GeSi₆C in Pmm2, #25, substitutional arsenic impurity at the silicon site (As_Si) (site 1 of 6), 1-in-48 replacement | DFT-PBEsol | density of states within about 0.4 eV of the Fermi level: 0.122 states/eV per atom
InTi₂N(11-20) surface in R-3m, #166, slab thickness = 9.2 Å | DFT-r2SCAN | surface energy: 1.75 J/m²
ordered Ga₁.₅Al₀.₅NP in P1, #1, neutral phosphorus-site vacancy (V_P) (site 4 of 4), 32 atoms per supercell, pure elements as reference | DFT-r2SCAN | defect formation energy: 2.61 eV
alpha-P3N5 in C2/c | DFT-HSE06 | calculated widest gap near the Fermi level: 5.056 eV | calculated gap between filled and empty levels: 5.056 eV [expt.: P3N5 (amorphous): optical gap 5.1 eV (film, approximate value)]
AsSeCl in C2/m, #12, nanosheet, layer count 3 | DFT-r2SCAN | mean electron mass: 0.56 electron masses
fluorite-type Sn₂Pt, substitutional nickel impurity at the platinum site (Ni_Pt), 1-in-8 replacement | r²SCAN+rVV10 | density of states within about 0.4 eV of the Fermi level: 0.333 states/eV per atom
LaTiPO in P4/nmm, Zr substituting for La, 1 in 8 | r²SCAN+SOC | density of states within about 0.4 eV of the Fermi level: 0.476 states/eV per atom
InCuSc in P-62m, #189 | vdW-DF2 | density of states within about 0.2 eV of the Fermi level: 0.489 states/eV per atom
HfP2S6 in Fdd2, Te substituting for P, 1 in 8 | optB88-vdW | net spin moment of the cell: 0.998 μB | largest spin moment on one atom: 0.161 μB
Pt₅ZrSb in P4/mmm, #123, substitutional tantalum impurity at the zirconium site (Ta_Zr), 1-in-4 replacement | HISS | density of states within about 0.4 eV of the Fermi level: 0.404 states/eV per atom
ordered Hg₀.₅Zn₀.₅S(11-20) surface in R3m, #160, slab thickness = 5.9 Å | DFT-PBEsol | ionization potential: 5.83 eV
AlIn₂As₃ in Imm2, #44 | LAK | calculated smallest direct gap: 1.254 eV
Al₆W₄Ta in Amm2, #38 | MS-PBEl (remark: doubtful: it includes the strain energy of another functional's geometry) | energy of mixing from Ta5Al6 and W5Al6 in the Cmmm structure: -2.263 meV/atom
trigonal InNa₃Cl₆(0001) surface, slab thickness = 12.4 Å | DFT (LDA) (remark: doubtful: it includes the strain energy of another functional's geometry) | surface energy: 0.14 J/m²
HfSc₃C₂S₂(11-20) surface in P3m1, #156, slab thickness = 6.8 Å | DFT-HSE06 | work function: 3.00 eV
Ba2TiNbO6 in Fm-3m | DFT (LDA) (remark: doubtful) | density of states within about 0.4 eV of the Fermi level: 0.201 states/eV per atom
Cr₄MoNb in F-43m, #216 | r²SCAN+rVV10 | density of states within about 0.4 eV of the Fermi level: 1.197 states/eV per atom
MoLa₂MgO₆ in R-3, #148, substitutional hafnium impurity at the lanthanum site (Hf_La), 1-in-6 replacement | r²SCAN+rVV10 | density of states within about 0.4 eV of the Fermi level: 0.227 states/eV per atom | spin polarisation near the Fermi level: 99.95 % | net spin moment of the cell: 7 μB | largest spin moment on one atom: 1.831 μB
HfNiSb in Pmma | r²SCAN+D3(BJ) (remark: doubtful: the average over energy may be far from the value at the Fermi level itself, and can even change the other way) | density of states within about 0.4 eV of the Fermi level: 0.545 states/eV per atom
CdMn2Br6 in C2/m, sheet, 2 layers | DFT (LDA) | electron affinity: 4.46 eV
InPd₃Nb₁₂ in Pmmm, #47, neutral niobium-site vacancy (V_Nb) (site 1 of 5), simulation box of 32 atoms | rev-vdW-DF2 | density of states within about 0.4 eV of the Fermi level: 1.073 states/eV per atom
ordered Ta₀.₅Nb₀.₅W₂(10-10) surface in P-3m1, #164, slab thickness = 11.7 Å | SOGGA (remark: doubtful: it includes the strain energy of another functional's geometry) | surface energy: 3.86 J/m²
CuCaP in P6₃/mmc, #194 | DFT-r2SCAN | lattice constant a: 4.014 Å | lattice constant c: 7.903 Å [expt.: a = 4.056, c = 7.805 Å (powder XRD)]
AlPt₃Ca₂Ge₄ in P-4m2, #115, neutral calcium self-interstitial (Caᵢ), simulation box of 30 atoms | DFT-HSE06 | density of states within about 0.4 eV of the Fermi level: 0.283 states/eV per atom